{"compound": "tetragonal intermetallic Ta5Pd2", "space_group": "I4/mmm, #139", "method": "LAK", "electronic density of states near the Fermi level (within about 0.2 eV) [states/eV per atom]": 0.775}
{"compound": "tetragonal iron cobalt aluminum carbide Fe2CoAlC", "space_group": "P4/mmm, #123", "system": "at 6 gigapascals", "method": "r2SCAN", "remark": "doubtful", "orbital part of the moment on the most strongly magnetic element [Bohr magnetons]": 0.030}
{"compound": "BaSrSTe", "space_group": "R3m", "method": "HSE06", "length of lattice vector a [Å]": 4.609, "unit cell dimension c [Å]": 22.83, "mass density [g/cm³]": 4.561, "mean nearest-neighbor separation [Å]": 3.197}
{"compound": "tetragonal ordered Sn0.5Si6.5Pb", "space_group": "P-42m, #111", "system": "+2.4% biaxial strain parallel to (001)", "method": "mBJ", "calculated minimum direct band gap [eV]": 0.447}
{"compound": "rhombohedral AlGa6N3P4", "space_group": "R3m, #160", "method": "r2SCAN", "atomic volume [Å³/atom]": 16.3}
{"compound": "inverse Heusler CoMn2Ge", "space_group": "F-43m, #216", "system": "-0.75% biaxial strain parallel to (001)", "method": "PBEsol", "remark": "doubtful", "electronic density of states near the Fermi level (within about 0.2 eV) [states/eV per atom]": 0.826, "⟨vF⟩ [10⁵ m/s]": 1.232, "spin polarisation near the Fermi level [%]": 96.81, "largest atomic spin magnetic moment [Bohr magnetons]": 2.633, "magnetocrystalline anisotropy energy (MAE, easy axis positive) [meV/atom]": 0.013, "uniaxial magnetocrystalline anisotropy constant Ku (positive for easy axis) [MJ/m³]": 0.179}
{"compound": "monoclinic VZnPO6", "space_group": "Cm, #8", "method": "r2SCAN-L", "formation energy [eV/atom]": -2.07}
{"compound": "monoclinic In2Ge2O7", "observed": "band gap 4.43 eV", "method": "PBEsol+D3(BJ)", "calculated minimum direct band gap [eV]": 2.066}
{"compound": "MgCdZnHgTe4", "space_group": "Pmm2", "system": "-1% uniaxial strain along [010]", "method": "r2SCAN", "electron band mass [m₀]": 0.10}
{"compound": "trigonal zinc sulfide ZnS", "space_group": "P3m1, #156", "system": "at 2 gigapascals", "observed": "ZnS (zinc blende, F-43m) at ambient pressure: band gap 3.68 eV (direct, bulk)", "method": "HSE06", "calculated minimum direct band gap [eV]": 3.402}
{"compound": "Zr5S8", "space_group": "R-3m", "method": "GFN1-xTB (tight binding)", "remark": "doubtful: it relaxed to a cell whose proportions differ from the given one's by over 8%", "C33 [GPa]": 50.30, "C44 [GPa]": 22.31, "Voigt-Reuss-Hill Poisson ratio ν_VRH": 0.294, "vL (polycrystal) [km s⁻¹]": 4.194, "aggregate shear-wave velocity VS [km s⁻¹]": 2.265, "Debye temperature from elastic constants [K]": 267.7}
{"compound": "triclinic C18H10Cl2O2S2", "space_group": "P-1, #2", "system": "at 2 gigapascals", "observed": "C18H10Cl2O2S2 (P-1) at ambient pressure: volume 11.20 Å³/atom (130 K, diffraction)", "method": "rVV10", "atomic volume [Å³/atom]": 10.0}
{"compound": "WPt2Cd", "space_group": "P4/mmm", "method": "r2SCAN", "formation energy [eV/atom]": -0.32}
{"compound": "orthorhombic ordered In1.5Ga0.5PBi", "space_group": "Amm2, #38", "system": "using the In3GaP2Sb2 cell parameters", "method": "MVS", "calculated bandgap [eV]": 0.00}
{"compound": "monoclinic magnesium tin zinc oxide Mg2Sn3ZnO6", "space_group": "Pm, #6", "method": "HSE06", "lowest photon energy hν with α ≥ 10 μm⁻¹ [eV]": 2.632, "reflectance R at λ = 589 nm [%]": 19.03, "refractive index n (λ = 589 nm)": 2.547, "k (589 nm)": 0.007, "refractive index n (λ = 193 nm)": 1.999, "k (193 nm)": 1.197}
{"compound": "FeNi3", "space_group": "I4/mmm", "observed": "FeNi3 (Pm-3m): volume 11.14 Å³/atom (diffraction)", "method": "PBEsol", "remark": "not the ground state; doubtful", "atomic volume [Å³/atom]": 10.6}
{"compound": "tetragonal lanthanum iridium gallium germanide La2Ir4GaGe3", "space_group": "P-4m2, #115", "method": "SevenNet-0 (machine-learned potential)", "formation energy [eV/atom]": -0.81}
{"compound": "K2Hg2STeSe", "space_group": "Cm", "method": "PBEsol0", "calculated minimum direct band gap [eV]": 1.870}
{"compound": "orthorhombic C7Br9N", "space_group": "Fdd2, #43", "method": "r2SCAN+D4", "atomic volume [Å³/atom]": 23.7}
{"compound": "monoclinic vanadium tin platinum selenide VSnPtSe6", "space_group": "Cm, #8", "system": "moments aligned ferromagnetically", "method": "LDA", "net spin moment [μB per atom]": 0.14}
{"compound": "Ti3Ru2Cu", "space_group": "P4/mmm", "method": "LDA (VWN)", "electronic density of states near the Fermi level (within about 0.2 eV) [states/eV per atom]": 0.732}
{"compound": "orthorhombic intermetallic BaSn", "space_group": "Cmcm, #63", "method": "PBEsol", "⟨vF⟩ [10⁵ m/s]": 3.167, "energy per atom referenced to the P63/mmc structure [meV/atom]": -227.4}
{"compound": "orthorhombic cesium silver cadmium fluoride CsAg2CdF5", "space_group": "Immm, #71", "method": "LDA (VWN)", "remark": "doubtful", "harmonic average of the effective mass of holes over crystal directions [m₀]": 2.472}
{"compound": "cubic intermetallic HfFe2", "space_group": "Fd-3m, #227", "system": "parallel spin alignment", "method": "PBEsol", "electronic density of states near the Fermi level (within about 0.2 eV) [states/eV per atom]": 0.811, "spin polarisation near the Fermi level [%]": -4.07, "largest atomic spin magnetic moment [Bohr magnetons]": 1.725}